* AgLa₂F₈ [#12]: DFT-LDA mean density of states in a window of roughly ±0.4 eV centred on EF 0.248 states/eV per atom
* CuAuV₃ [#107]: PET-OMat-S (machine-learned potential) elastic stiffness coefficient c44 40.71 GPa, Hill-averaged Poisson ratio 0.366, speed of sound (longitudinal, polycrystalline) 4.903 km s⁻¹, speed of sound (shear waves, polycrystal) 2.255 km s⁻¹, Debye temperature derived from elastic moduli 313.9 K
* ZnVCaF₆ [#149], +3.6% equibiaxial strain in (0001): CAM-B3LYP magnetization M 0.33 μ_B/atom
* NiAs-type MgTe [P63/mmc]: r2SCAN+D3(BJ)-ATM volume per atom 25.9 A^3/atom; vs expt.: MgTe (P63mc): volume 32.42 Å³/atom (diffraction)
* ScTl2InCl6 [R3]: AM05 E_f -1.51 eV per atom
* PtPdTiTe₃Se₃ [#146]: PET-OMAD-S (machine-learned potential) (remark: doubtful: it includes the strain energy of another functional's geometry) E_f -0.46 eV per atom
* MgFe₂Y₃ [#123]: PET-OMat-S (machine-learned potential) GH 24.51 GPa, E_Hill 62.05 GPa, elastic stiffness coefficient c11 91.92 GPa, elastic stiffness coefficient c12 13.99 GPa, elastic stiffness coefficient c13 28.55 GPa, elastic stiffness coefficient c33 71.74 GPa
* Ca2PdAu [Fm-3m], +0.5% biaxial strain in the (110) plane: HSE06 hybrid DFT calculated energy band gap 0.00 eV